crystal & symmetry & system & functional & remark & result & experiment \\
\hline
CdMgZn$_2$O$_4$ & #38 & - & LDA & - & mean electron mass 0.18 electron masses & - \\
Al$_5$PAs$_3$Sb & #160 & (11$\bar{2}$0)-oriented surface, 8.1 Å slab & r2SCAN & - & surface energy 0.75 J/m² & - \\
Hg$_2$Zn$_4$Se$_5$Te & #156 & Tl-for-Hg substitution (next to 4 Se), 16.7% Tl substitution & r2SCAN & - & computed gap between filled and empty levels 0.000 eV & - \\
Ca$_2$P & #166 & (11$\bar{2}$0)-oriented surface, 14.6 Å slab & PBEsol & doubtful: it includes the strain energy of another functional's geometry & surface energy 0.69 J/m² & - \\
Ge$_2$CrWTe$_6$ & - & 2D form & PBEsol & doubtful: a missing or small moment may come from starting with too little spin, or none & net moment 0.27 μB per atom & - \\
NbCrP & #62 & Zr-for-Nb substitution, 12.5% Zr substitution & PBE & doubtful: the cells may differ in a second way, such as a distortion that only some of them made, so their differences needn't come from the stated change & density of states within about 0.4 eV of the Fermi level 0.829 states/eV per atom; spin polarisation near the Fermi level 19.09 %; net spin moment of the cell 9.395 μB; largest spin moment on one atom 1.306 μB & - \\
Fe$_2$O$_3$ & #167 & - & CHGNet 0.3.0 (machine-learned potential) & - & volume 10.7 Å³ per atom & volume 10.06 Å³/atom (diffraction) \\
InGaN$_2$ & #12 & - & r2SCAN+D3(BJ) & - & elastic constant C44 117.3 GPa; Poisson's ratio (Hill average) 0.279; longitudinal speed of sound in a polycrystal 6.692 km/s; transverse speed of sound in a polycrystal 3.707 km/s; elastic Debye temperature 555.1 K & - \\